crystal, space group, method, remark, formation enthalpy [eV per atom], measured
A15 Cr3Ga, Pm-3n, optB88-vdW, -, -0.01, "formation enthalpy = -47.1 kJ/mol, or -0.122 eV per atom (give or take 0.019, by high-temperature direct synthesis calorimetry)"
Cs2Sb, "Pnma, no. 62", DFT-HSE06, it relaxed far from the starting structure, -0.47, -
luberoite (Pt5Se4), -, RPBE, -, -0.25, "formation enthalpy = -242.7 kJ/mol (monoclinic, 298 K)"
LiAl(PO4)(OH), P-1, DFT-PBE, -, -2.33, -
chalcopyrite AgAlS2, -, DFT-r2SCAN, -, -0.92, -
NaBO2, R-3c, LAK, -, -2.44, formation enthalpy = -977 kJ/mol (298 K)
ZrCl4, "P2/c, no. 13", HSE06+D3, -, -2.03, "formation enthalpy = -980.52 kJ/mol (polycrystal, 298.15 K, chlorination calorimetry)"
NaInSe2, "R-3m, no. 166", r2SCAN+D3, -, -1.03, -